Computed values

| formula | symmetry | case | theory | result | measured |
|---|---|---|---|---|---|
| WZrSi2 | Pmc21 | - | r²SCAN | density 8.770 g/cm^3; nearest-neighbor distance averaged over all atoms 2.492 Å; lattice parameter a 3.778 Å; b-axis length 5.029 Å; c 6.601 Å; mean Zr-site bond distance (CN = 7) 2.682 Å | - |
| TaNbSe5 | Pmm2 | - | GGA-PBE | density 5.958 g/cm^3; nearest-neighbor distance averaged over all atoms 2.480 Å; lattice parameter a 4.928 Å; b-axis length 9.432 Å; c 8.020 Å; Se-site bond distance averaged over the first neighbor shell 2.564 Å | - |
| TaMoS4 | P-6m2 | - | rev-vdW-DF2 | density 6.027 g/cm^3; nearest-neighbor distance averaged over all atoms 2.443 Å; lattice parameter a 3.245 Å; c 12.24 Å; mean S-site bond distance (CN = 3) 2.443 Å | - |
| ScTaP2Cl2 | P2/m | 4 GPa | PBE+D3(BJ) | density 5.526 g/cm^3; nearest-neighbor distance averaged over all atoms 2.382 Å; mean P-site bond distance (CN = 6) 2.755 Å | - |
| Y2In3N5 | Immm | - | r²SCAN | density 7.279 g/cm^3; nearest-neighbor distance averaged over all atoms 2.353 Å; lattice parameter a 3.370 Å; b-axis length 4.811 Å; c 16.67 Å; mean In-site bond distance (CN = 6) 2.370 Å | - |
| alpha-cristobalite SiO2 | P41212 | - | GGA-PBEsol | density 2.257 g/cm^3; nearest-neighbor distance averaged over all atoms 1.616 Å; lattice parameter a 5.024 Å; c 7.004 Å; minimum Si–neighbor distance d_min 1.616 Å | density 2.26 g/cm³ (cristobalite, X-ray density, phase in fly ash sintered at 1200 C, X-ray diffraction), a = 4.969, c = 6.925 Å (α-cristobalite) |
| β-CuBr | - | - | GGA-PBE | density 5.093 g/cm^3; nearest-neighbor distance averaged over all atoms 2.471 Å; lattice parameter a 4.033 Å; c 6.640 Å; mean Br-site bond distance (CN = 4) 2.477 Å | a = 4.06, c = 6.66 Å (wurtzite, 298 K); CuBr (F-43m): density 5.05 g/cm³ |
| zinc-blende ZnSe | F-43m | +2.4% uniaxial strain along [110] | GGA-PBEsol | density 5.301 g/cm^3; nearest-neighbor distance averaged over all atoms 2.443 Å; shortest Se–neighbor distance in the first coordination shell 2.443 Å; longest Se bond length in the first coordination shell 2.456 Å; average Poisson strain -0.720 % | unstrained ZnSe (cubic, F-43m): density 5.266 g/cm³ (300 K) |
| ZrMoSi2 | Pmmm | - | GGA-PBE | density 6.255 g/cm^3; nearest-neighbor distance averaged over all atoms 2.654 Å; lattice parameter a 3.497 Å; b-axis length 3.992 Å; c 4.627 Å; mean Mo-site bond distance (CN = 12) 2.870 Å | - |
| beta-HgS | F-43m | - | r²SCAN | density 7.333 g/cm^3; nearest-neighbor distance averaged over all atoms 2.577 Å; lattice parameter a 5.951 Å; mean Hg-site bond distance (CN = 4) 2.577 Å | density 7730 kg/m³ (β, 298 K), a = 5.84 Å (β, zincblende, 298 K) |
| VSnO4 | Pnc2 | - | r²SCAN | density 5.958 g/cm^3; nearest-neighbor distance averaged over all atoms 1.901 Å; lattice parameter a 4.980 Å; b-axis length 4.617 Å; c 5.663 Å; mean V-site bond distance (CN = 4) 1.881 Å | - |
| KNa2AuO2 | I4mm | - | GGA-PBEsol | density 4.777 g/cm^3; nearest-neighbor distance averaged over all atoms 2.196 Å; lattice parameter a 4.435 Å; c 11.10 Å; mean Au-site bond distance (CN = 2) 1.999 Å | - |
| WMoSe6 | P4mm | - | GGA-PBEsol | density 4.744 g/cm^3; nearest-neighbor distance averaged over all atoms 2.335 Å; lattice parameter a 6.617 Å; c 6.025 Å; Se-site bond distance averaged over the first neighbor shell 2.390 Å | - |
| ordered In0.5Sc0.5N | Cm | - | GGA-PBEsol | density 5.299 g/cm^3; nearest-neighbor distance averaged over all atoms 2.105 Å; lattice parameter a 12.41 Å; b-axis length 3.543 Å; c 6.107 Å; lattice angle β of the conventional cell 118.8 degrees | - |
| NaYbS2 | R-3m | - | GGA-PBE | density 4.885 g/cm^3; nearest-neighbor distance averaged over all atoms 2.759 Å; lattice parameter a 3.914 Å; c 20.00 Å; mean S-site bond distance (CN = 6) 2.812 Å | a = 3.895, c = 19.831 Å (rhombohedral alpha-NaFeO2 delafossite, hexagonal setting, X-ray diffraction) |
| Ga3P2As | P3m1 | - | GGA-PBEsol | density 4.574 g/cm^3; nearest-neighbor distance averaged over all atoms 2.368 Å; lattice parameter a 3.897 Å; c 9.549 Å; mean Ga-site bond distance (CN = 4) 2.387 Å | - |